DFT results

[MACE-MPA-0 (machine-learned potential)] ZrAl3-type InPd₃ (space group #139): wavenumber of the lowest-lying optical phonon at the Brillouin zone centre (negative if imaginary) = 85.73 cm-1
[r2SCAN0] ZrInAgSe₃ (space group #11): calculated band gap Eg = 1.88 eV
[DFT-HSE06] Hg₅CdTe₆ (space group #156), +1.6% [0001] uniaxial strain: V/N = 35.6 A^3/atom
[DFT-r2SCAN] K4Ta3NbO12 (space group Im-3m): V/N = 12.7 A^3/atom
[MS-PBEl] Ga₃AuSr₂ (space group #187): formation energy from the elements = -0.58 eV per atom
[WC] Pt₃Re (space group #139): density of states within about 0.2 eV of the Fermi energy = 0.665 states/eV per atom, Fermi-surface average of vF = 5.141 10⁵ m/s
[DFT-HSE06] Ni₂VZrGe₄ (space group #99), at the lattice parameters of ZrTiNi₂Ge₄: net magnetic moment μ = 0.35 μB per atom
[DFT-HSE06] VZrTa₄N₆ (space group #174), at the lattice parameters of Ta₄NbVN₆: calculated band gap Eg = 0.00 eV
[PET-OMat-S (machine-learned potential)] CaAlNi4 (space group F-43m), on the lattice of CaMgNi4: wavenumber of the lowest-lying optical phonon at the Brillouin zone centre (negative if imaginary) = 111.4 cm-1
[r2SCAN+D3(BJ)] 3R-WS2 (space group R3m), +1.5% shear strain between [1-100] and [11-20]: calculated direct gap Eg,dir = 1.969 eV [expt.: unstrained WS2 (3R, R3m): smallest direct gap 2.06 eV (77 K, A exciton transition energy, exciton binding not added)]
[DFT-r2SCAN] KRbAl2S4 (space group Pm): effective mass of electrons = 0.39 mₑ
[DFT-PBEsol] InTa₃ (space group #65) (remark: without LO-TO splitting): top zone-centre optical mode = 177 cm-1
[DFT-PBEsol] CsYS2 (space group R-3m): εs = 12.8
[DFT-r2SCAN] perovskite potassium tantalum oxide: calculated band gap Eg = 2.63 eV [expt.: band gap 3.55 eV (295 K, spectroscopic ellipsometry)]
[DFT-PBEsol] W₃Hf (space group #123): product of resistivity and electron mean free path, averaged over directions = 6.442 10⁻¹⁶ Ω m², basal-plane ρλ = 6.185 10⁻¹⁶ Ω m², ρ0λ along c = 7.026 10⁻¹⁶ Ω m², Poisson's ratio (Voigt–Reuss–Hill average) = 0.357, aggregate compressional wave velocity VP = 4.423 km s⁻¹, transverse wave speed cT in a polycrystalline solid = 2.087 km s⁻¹
[DFT-PBEsol] ordered Al₀.₅In₁.₅SSe₂ (space group #1): mh* (harmonic average over directions) = 0.473 mₑ, VRH shear modulus G = 14.67 GPa, VRH Young's modulus = 36.65 GPa, highest phonon frequency at q = 0 for the cell used in the calculation = 468.4 cm-1, E_mix (ref. Al₂SSe₂ and In₂SSe₂, both Cc) = 2.640 meV/atom, Poisson's ratio (Voigt–Reuss–Hill average) = 0.249
[DFT (LDA)] PtBiS (space group P213): V/N = 20.2 A^3/atom
[DFT-r2SCAN] RhNb (space group #123), (100) plane strained biaxially by +0.8% (remark: without LO-TO splitting): top zone-centre optical mode = 213 cm-1
[DFT-HSE06] ordered NdNiGe₀.₅Si₀.₅ (space group #187): density of states within about 0.2 eV of the Fermi energy = 0.579 states/eV per atom, spin polarization around the Fermi energy = -36.21 %, largest single-site spin moment (m_max) = 3.041 Bohr magnetons
[DFT-PBEsol] Ru₃Ti₂Ta (space group #123): density of states within about 0.2 eV of the Fermi energy = 0.596 states/eV per atom, VRH shear modulus G = 102.9 GPa, VRH Young's modulus = 270.8 GPa, elastic stiffness c11 = 391.0 GPa, elastic stiffness c12 = 151.0 GPa, elastic stiffness c13 = 178.6 GPa
[MACE-MPA-0 (machine-learned potential)] Ba₂AlTaO₆ (barium aluminum tantalate) (space group #225): formation energy from the elements = -3.14 eV per atom
[DFT-PBEsol] MgZrIrAl (space group F-43m): wavenumber of the lowest-lying optical phonon at the Brillouin zone centre (negative if imaginary) = 150.8 cm-1, average ε∞ = 19.24, Tr(κL)/3 at 300 K = 6.807 W/m-K, orientation-averaged phonon thermal conductivity at 300 K for isotopically pure material = 6.886 W/m-K, mean long-wavelength refractive index = 4.387, extraordinary minus ordinary refractive index = 0.000
[GFN1-xTB (tight binding)] GeSi10C (space group P3m1), -3% biaxial strain in the (0001) plane: calculated band gap Eg = 0.00 eV
[r2SCAN+rVV10] PtV₂ (space group #69): V/N = 13.8 A^3/atom